compound & symmetry & case & method & remark & highest optical phonon frequency at Γ [1/cm] & expt. \\
\hline
CsH2SbO4 & P21 & - & PBE & without LO-TO splitting & 2390 & - \\
LiNaNbO$_2$ & No. 156 & - & MACE-MPA-0 (machine-learned potential) & without LO-TO splitting & 479 & - \\
Si$_4$Ti$_2$VZr & No. 25 & - & SevenNet-l3i5 (machine-learned potential) & doubtful: it relaxed to a cell whose proportions differ from the given one's by over 8%; without LO-TO splitting & 405 & - \\
rutile O$_2$Ti & - & - & PBEsol & without LO-TO splitting & 795 & highest zone-centre phonon 24.78 THz (rutile, B2g mode, Raman scattering) \\
CGeSi$_2$ & No. 115 & - & PBEsol & without LO-TO splitting & 622 & - \\
stannite Cu2CdSnSe4 & I-42m & -0.8% biaxial strain in the (001) plane & PET-OMAD-S (machine-learned potential) & without LO-TO splitting & 223 & - \\
WN2 & P-6m2 & - & PBEsol & without LO-TO splitting & 1092 & - \\
CuPt-ordered AsIn$_2$P & - & - & PBEsol & without LO-TO splitting & 304 & - \\
AlIn & No. 221 & same cell size and shape as InSn & PBEsol & without LO-TO splitting & 100 & - \\
Cu2Al3 & P-3m1 & - & EAM (force field) & without LO-TO splitting & 300 & - \\
rutile-type IrO$_2$ & - & (001) in-plane biaxial strain of -1.5% & PBEsol & without LO-TO splitting & 793 & unstrained IrO2 (rutile, P42/mnm): highest zone-centre phonon 752 cm⁻¹ (Raman scattering) \\
cubic KNbO$_3$ & - & - & PBEsol & without LO-TO splitting & 487 & highest zone-centre phonon 815 cm⁻¹ (cubic, 1180 K, LO3 mode, IR reflectance) \\
La2NiZnSb4 & P-4m2 & - & MACE-MPA-0 (machine-learned potential) & without LO-TO splitting & 172 & - \\
CSi & No. 156 & (10-10) in-plane biaxial strain of -2.4% & PBEsol & without LO-TO splitting & 974 & unstrained CSi (3-layer polytype, F-43m): highest zone-centre phonon 795 cm⁻¹ (Raman) \\
GeO$_4$Sn & No. 65 & -1.5% strain applied along the [001] axis & PBE & without LO-TO splitting & 736 & - \\
BaHfN$_2$ & No. 160 & - & MACE-MPA-0 (machine-learned potential) & without LO-TO splitting & 678 & - \\
zinc-blende AsIn & - & +1.5% strain applied along the [111] axis & PBE & without LO-TO splitting & 199 & unstrained AsIn (zinc blende, F-43m): highest zone-centre phonon 217.3 cm⁻¹ (300 K, Raman) \\
Pb$_4$SSe$_3$ & No. 25 & - & vdW-DF-C09 & doubtful; without LO-TO splitting & 184 & - \\
ordered Rb0.75Li0.25Ge & Pnma & - & PET-OMat-S+D3(BJ) (machine-learned potential) & without LO-TO splitting & 459 & - \\
Hg$_5$S$_3$Se$_2$ & No. 160 & - & PET-MAD-S 1.6 (machine-learned potential) & without LO-TO splitting & 263 & - \\
Cd$_2$MgS$_4$Zn & No. 6 & (001) in-plane biaxial strain of -1.2% & PBEsol & without LO-TO splitting & 340 & - \\
Sr2HfZrO6 & Fm-3m & - & r2SCAN & without LO-TO splitting & 867 & - \\
Pb$_5$STe$_4$ & No. 139 & - & PET-MAD-S 1.6 (machine-learned potential) & without LO-TO splitting & 178 & - \\
CHfNNb & No. 123 & under biaxial strain of +1.5% in the (001) plane, other dimensions fixed & SevenNet-0 (machine-learned potential) & without LO-TO splitting & 453 & - \\